formula & space group & system & method & remark & result & expt. \\
\hline
CsSn2Br5 & I4/mcm & +3% uniaxial strain along [110] & TM & - & calculated bandgap energy 2.47 eV & unstrained CsSn2Br5 (I4/mcm): optical gap 3.3 eV (powder, diffuse reflectance) \\
YTlSe$_2$ & R-3m, No. 166 & lattice fixed to that of ScTlSe$_2$ & DFT-r2SCAN & - & elastic constant C$_{33}$ 111.5 GPa; elastic constant C$_{44}$ 41.39 GPa; VRH Poisson's ratio 0.285; longitudinal acoustic velocity (polycrystalline average) 3.906 km s⁻¹; polycrystalline transverse sound velocity 2.141 km s⁻¹; Debye temperature from elastic constants 239.2 K & - \\
Na2BaPb2Te4 & C2/m & - & DFT-r2SCAN & doubtful: it includes the strain energy of another functional's geometry & formation energy from the elements -0.93 eV per atom & - \\
Nb$_4$AlC$_2$ & R-3m, No. 166 & - & DFT-PBEsol & without LO-TO splitting & top zone-centre optical mode 650 cm-1 & - \\
Mg$_3$Si$_2$GeP$_6$ & C2, No. 5 & - & TASK & doubtful & electron effective mass 0.26 m_e & - \\
In2AlN3 & P3m1 & +0.5% uniaxial strain along [0001] & DFT (LDA) & - & calculated bandgap energy 0.30 eV & - \\
HfMn$_2$Zn$_3$ & P4/mmm, No. 123 & - & DFT-r2SCAN & not the ground state & electronic DOS in a window of about ±0.2 eV centered on the Fermi energy 0.561 states/eV per atom; spin polarization near the Fermi level -21.89 %; shear modulus (VRH average) 41.58 GPa; Hill-averaged Young's modulus 109.1 GPa; elastic constant C$_{11}$ 120.1 GPa; elastic constant C$_{12}$ 92.31 GPa & - \\
HfRhIn$_5$ & P4/mmm, No. 123 & - & DFT-HSE06 & - & average volume per atom 21.4 Å^3/atom & - \\
NbCu$_2$CoAl$_2$ & Pmma, No. 51 & +1% axial strain in the [010] direction & TM & - & calculated bandgap energy 0.00 eV & - \\
CuScF$_4$ & P-43m, No. 215 & external pressure of 4 GPa & DFT-HSE06 & - & calculated bandgap energy 2.58 eV & - \\
LiBa$_2$CuO$_4$ & P4/mmm, No. 123 & - & LDA+U & - & calculated bandgap energy 0.24 eV & - \\
SrCaLa2Ag2S6 & Pm & - & MACE-MPA-0 (machine-learned potential) & - & lowest q = 0 optical phonon frequency ν$_{opt}$ (minus sign if imaginary) 52.40 cm-1 & - \\
BaCoF6 & R-3m & - & DFT-PBEsol & doubtful & average volume per atom 13.3 Å^3/atom & - \\
Ca4MgTe5 & R-3m & at 6 GPa & GW (G₀W₀@PBE) & - & calculated bandgap energy 2.21 eV & - \\
BaLuCuFeO$_5$ & P4mm, No. 99 & - & rSCAN & not the ground state & electronic DOS in a window of about ±0.2 eV centered on the Fermi energy 0.112 states/eV per atom; spin polarization near the Fermi level 32.52 %; maximum spin magnetic moment on a single atom 3.985 μ_B & - \\
Cu$_2$HgSiO$_4$ & Pmn2$_1$, No. 31 & -1.5% axial strain in the [010] direction & DFT-HSE06 & - & calculated direct band gap 0.240 eV & - \\